We ran PBEsol on Ba₂SrIn₂As₄ [C2/m, No. 12] and found that its average volume per atom is 29 Å³/atom.
When Au2Ag3 [R-3m] is calculated with PET-MAD-S 1.6 (machine-learned potential), the average volume per atom is 18 Å³/atom.
Experimentally, ThCl4 (I41/amd) has a volume of 26.98 Å³/atom (diffraction). We ran r²SCAN+SOC on α-ThCl₄ and found that its average volume per atom is 27 Å³/atom.
We ran HSE06 on CaPb₄TeSe₄ [I4/m, No. 87] and found that its average volume per atom is 30 Å³/atom.
When Ba₂Ca₂Ag₄TeS₃F₄ [I4mm, No. 107] is calculated with r²SCAN, the average volume per atom is 20 Å³/atom.
When Ni₅Cu [P4/mmm, No. 123] is calculated with MEAM (force field), the average volume per atom is 11 Å³/atom.
We ran PBEsol on Rh₄InSn₆ [I-42m, No. 121] and found that its average volume per atom is 21 Å³/atom.
We ran MACE-MPA-0 (machine-learned potential) on RuNiSi [Pnma, No. 62] and found that its average volume per atom is 12 Å³/atom.
When Ta₂TiNb₃Pt₂ [C2, No. 5] is calculated with MACE-MPA-0 (machine-learned potential), the average volume per atom is 17 Å³/atom.
In the lab, Li2O (Fm-3m) shows a volume of 8.26 Å³/atom (diffraction). When alpha-Li₂O is calculated with AM05, the average volume per atom is 8 Å³/atom.
When SrV₃O₈ [C2/m, No. 12] is calculated with PBEsol, the average volume per atom is 14 Å³/atom.
We ran MACE-MPA-0 (machine-learned potential) on VIn4 [Im-3m] and found that its average volume per atom is 25 Å³/atom.
When Y₃Rh₂PdIn₃ [P-62m, No. 189] is calculated with r²SCAN, the average volume per atom is 21 Å³/atom.
When Sr₃In₂P₄ [Pnnm, No. 58] is calculated with SevenNet-l3i5 (machine-learned potential), the average volume per atom is 27 Å³/atom.
When MoGeO₄ [I4₁md, No. 109] is calculated with PBEsol, the average volume per atom is 10 Å³/atom.
When SrCoN₂ [Cmce, No. 64] is calculated with r²SCAN, the average volume per atom is 14 Å³/atom.
We ran LDA on Ir₂P₃N [P2₁, No. 4] and found that its average volume per atom is 13 Å³/atom.
We ran SevenNet-0 (machine-learned potential) on Mg₂Pd₃Sn₃ [P6₃/mcm, No. 193] and found that its average volume per atom is 20 Å³/atom.
We ran HSE06 on RuOs₂Pd₄ [C2/m, No. 12] and found that its average volume per atom is 14 Å³/atom.
When Co₄Ag₄CuRu₃ [Cm, No. 8] is calculated with r²SCAN, the average volume per atom is 14 Å³/atom.
When CsI2F [P4/mmm] is calculated with r²SCAN+rVV10, the average volume per atom is 37 Å³/atom.
Experimentally, SiS2 (I-42d) has a volume of 21.34 Å³/atom (diffraction). We ran vdW-DF3-opt2 on tetragonal SiS₂ and found that its average volume per atom is 22 Å³/atom.
We ran PET-OMat-S (machine-learned potential) on ordered CoAl₁.₅Ga₀.₅ [Pn-3m, No. 224] and found that its average volume per atom is 15 Å³/atom.
When ordered CdSe₀.₆Te₀.₄ [Imm2, No. 44] is calculated with Stillinger-Weber (force field), the average volume per atom is 30 Å³/atom.
When Ca₅RhPd₄ [P4/mmm, No. 123] is calculated with r²SCAN, the average volume per atom is 21 Å³/atom.
When Zr₄I₈Br₃Cl [Cm, No. 8] is calculated with HSE06+D3, the average volume per atom is 39 Å³/atom.
When Bi₂SbAu₃F₁₈ [Immm, No. 71] is calculated with PET-MAD-S 1.6 (machine-learned potential), the average volume per atom is 21 Å³/atom.
When RaCd₂As₂ [P-3m1, No. 164] is calculated with PBEsol, the average volume per atom is 28 Å³/atom.
When Nb₄W₃ [Cm, No. 8] is calculated with PBEsol, the average volume per atom is 17 Å³/atom.
When Sr₃ZnTaNbO₉ [P3m1, No. 156] is calculated with MACE-MPA-0+D3(BJ) (machine-learned potential), the average volume per atom is 13 Å³/atom.
When Sc₈Bi₃SbS₄ [Fmm2, No. 42] is calculated with PBEsol, the average volume per atom is 21 Å³/atom.
When Hf₂Ta₄SiGe₃ [Amm2, No. 38] is calculated with r²SCAN, the average volume per atom is 17 Å³/atom.